{"formula": "Mg6NPAs2", "sg": "Fm-3m", "xc": "PBEsol", "remark": "doubtful", "mean electronic relative permittivity": 13.51, "long-wavelength refractive index (mean over directions)": 3.675}
{"formula": "ZnHOF", "sg": "Pmn21", "xc": "SevenNet-0 (machine-learned potential)", "volume [Å³ per atom]": 9.5, "measured": "ZnHOF (Pnma): volume = 9.38 Å³/atom (diffraction)"}
{"formula": "BSCl", "sg": "P21/m", "xc": "rVV10", "calculated smallest direct gap [eV]": 2.315}
{"formula": "intermetallic Ti7Cr", "sg": "Cmmm", "xc": "r2SCAN", "density [g/cm³]": 4.877, "mean distance to the nearest neighbour [Å]": 2.666, "lattice constant a [Å]": 6.713, "lattice constant b [Å]": 12.76, "lattice constant c [Å]": 3.076, "mean distance from the Ti site to its first shell of neighbours [Å]": 2.979}